DFT results

compound	symmetry	system	theory	remark	result	observed
rhombohedral Al3B2Ga3P8	R3m	As substituting for P (site 1 of 8), 1 in every 24 substituted	HSEsol	-	computed largest gap near EF 1.520 eV; computed energy gap between occupied and unoccupied states 1.520 eV	-
cubic AlCoLiNb	F-43m	-	rSCAN	-	computed largest gap near EF 0.643 eV; computed energy gap between occupied and unoccupied states 0.643 eV	-
trigonal CdMgSe3Zn	P3m1	Ga substituting for Zn (site 2 of 2), 1 in every 6 substituted	hybrid DFT (HSE06)	-	computed largest gap near EF 1.323 eV; computed energy gap between occupied and unoccupied states 0.000 eV	-
monoclinic Bi6Ca4O13	Pm	Na substituting for Ca, 1 in every 8 substituted	DD-PBE0	-	computed largest gap near EF 1.773 eV; computed energy gap between occupied and unoccupied states 1.694 eV; total magnetic moment per cell 1 Bohr magnetons; largest atomic spin magnetic moment 0.216 Bohr magnetons	undoped Bi6Ca4O13 (Amm2): band gap = 2.82 eV (powder, diffuse reflectance)
HfS2Se2Zr	-	Bi substituting for Zr in a sheet, 25% Bi-doped	hybrid DFT (HSE06)	-	computed largest gap near EF 1.872 eV; computed energy gap between occupied and unoccupied states 0.000 eV	-
monoclinic CsI4RbTl2	P2/m	Pb substituting for Tl (site 1 of 2), 1 in every 8 substituted	CAM-B3LYP	doubtful	computed largest gap near EF 3.817 eV	-
Pb4SSe2Te	R3m	neutral Pb vacancy (next to 6 Se), 32-atom cell	DFT (PBEsol)	-	computed largest gap near EF 0.290 eV; computed energy gap between occupied and unoccupied states 0.000 eV	-
Cd5ZnSe4Te2	Cm	neutral Te vacancy (next to 2 Cd and 2 Zn), 36-atom cell	DFT (LDA)	-	computed largest gap near EF 0.769 eV; computed energy gap between occupied and unoccupied states 0.769 eV	-
Hf3Sn2S7Se3	P3m1	P substituting for Se (site 3 of 3), 1 in 9	B3PW91	doubtful	computed largest gap near EF 0.600 eV	-
Cu2InAlS2Se2	C2	-	RS-DDH	-	computed largest gap near EF 1.667 eV; computed energy gap between occupied and unoccupied states 1.667 eV	-
monoclinic InLiO6Si2	C2/c	Pb substituting for In, 1 in every 4 substituted	DFT (PBEsol)	-	computed largest gap near EF 2.292 eV; computed energy gap between occupied and unoccupied states 0.106 eV	-
AgAlTe2	I-42d	Cd substituting for Ag, 1 in 8	hybrid DFT (HSE06)	-	computed largest gap near EF 1.815 eV; computed energy gap between occupied and unoccupied states 0.000 eV	undoped AgAlTe2 (chalcopyrite, I-42d): band gap = 2.35 eV